r²SCAN+D3(BJ) run on HfTe2 (space group P6_3mc), -0.8% equibiaxial strain in (0001) finished: atomic volume = 30.9 Å³ per atom
PBEsol run on K2TeAt6 (space group I4/m) finished: atomic volume = 43.1 Å³ per atom
LDA run on InAs (space group Pa-3) finished: atomic volume = 25.1 Å³ per atom; vs experiment: InAs (F-43m): volume 27.79 Å³/atom (diffraction)
MACE-MPA-0 (machine-learned potential) run on ordered ZrW0.5Mo0.5 (space group P4mm) finished: atomic volume = 19.2 Å³ per atom
PBEsol run on Y6Ir4AgAu (space group I4/mmm) finished: atomic volume = 20.5 Å³ per atom
HSE06 run on Ba6MgPbO2 (space group Fm-3m), +1% equibiaxial strain in (001) finished: atomic volume = 34.2 Å³ per atom
r2SCAN run on Co2Pt5Ni3Si5 (space group R3m) finished: atomic volume = 14.2 Å³ per atom
BEEF-vdW run on CO (space group Pnma), at 1 GPa finished: atomic volume = 19.8 Å³ per atom
PET-OMAD-S (machine-learned potential) run on PbO2 (space group Fm-3m) finished: atomic volume = 12.7 Å³ per atom; vs experiment: PbO2 (P42/mnm): volume 13.88 Å³/atom (diffraction)
MS-PBEl run on RaP2O6 (space group P-31m) finished: atomic volume = 12.4 Å³ per atom
PBEsol run on MgCd5Se2Te4 (space group P3m1) finished: atomic volume = 31.7 Å³ per atom
rev-vdW-DF2 run on ordered GaSe0.5S0.5 (space group R3m), R3m ordered phase, 33% dissimilar pairs finished: atomic volume = 23.4 Å³ per atom
WC run on Li2HfSSe2 (space group C2/m) finished: atomic volume = 20.5 Å³ per atom
SevenNet-0 (machine-learned potential) run on Cu2HfTe3 (space group C2/m), uniaxial strain ε = -3.6% along [100] finished: atomic volume = 25.2 Å³ per atom; vs experiment: unstrained Cu2HfTe3 (C2/m): volume 24.42 Å³/atom (diffraction)
HSE06 run on Ga2B2P3Sb (space group R3m), +3% equibiaxial strain in (0001) finished: atomic volume = 18.4 Å³ per atom
PBEsol+U run on ZnAlNSe (space group R3m) finished: atomic volume = 15.3 Å³ per atom
PET-OMat-S (machine-learned potential) run on RbVCl6 (space group C2/m) (remark: doubtful: it relaxed to a cell whose proportions differ from the given one's by over 8%) finished: atomic volume = 32.2 Å³ per atom
r2SCAN run on TiWAlC (space group P-6m2), uniaxial strain ε = -0.5% along [1-100] finished: atomic volume = 13.3 Å³ per atom
r2SCAN run on Cu2CoGeTe4 (space group I-42m) (remark: not the ground state) finished: atomic volume = 26.5 Å³ per atom
r²SCAN+D3(BJ) run on FeV2S6 (space group C2/m), uniaxial strain ε = -1% along [010] finished: atomic volume = 16.8 Å³ per atom
PBEsol run on CuMn2NbO6 (space group R3) finished: atomic volume = 10.4 Å³ per atom
rev-vdW-DF2 run on HfSnS3Te (space group P3m1) finished: atomic volume = 24.9 Å³ per atom
BEEF-vdW run on Pb2In2S3Po2 (space group P-3m1) finished: atomic volume = 30.4 Å³ per atom
r2SCAN run on Ga3Al4As6Sb (space group Imm2) finished: atomic volume = 23.7 Å³ per atom
PET-OMat-S (machine-learned potential) run on ordered BeGe0.5Si0.5Bi2 (space group I-4) finished: atomic volume = 28.6 Å³ per atom
r2SCAN run on enargite-type Cu3PSe4, -1% equibiaxial strain in (001) finished: atomic volume = 20.1 Å³ per atom; vs experiment: unstrained Cu3PSe4 (Pmn21): volume 20.39 Å³/atom (diffraction)
PBEsol run on Nb5VCoAg (space group Pmm2) finished: atomic volume = 16.0 Å³ per atom
AM05 run on antiperovskite La3InN (space group Pm-3m) finished: atomic volume = 26.5 Å³ per atom; vs experiment: volume 26.96 Å³/atom (diffraction)
r²SCAN+D3(BJ)-ATM run on C18H8N4Te2 (space group C2/m) finished: atomic volume = 11.0 Å³ per atom
PBEsol run on Pb3Se4 (space group Pbam) (remark: doubtful: it relaxed to a cell whose proportions differ from the given one's by over 8%) finished: atomic volume = 28.0 Å³ per atom
GAM run on KYbBr3 (space group Pm-3m), +0.75% equibiaxial strain in (111) finished: atomic volume = 37.6 Å³ per atom
MACE-MPA-0+D3(BJ) (machine-learned potential) run on CaGeP2O8 (space group C2/c) finished: atomic volume = 11.7 Å³ per atom; vs experiment: volume 11.48 Å³/atom (293 K, diffraction)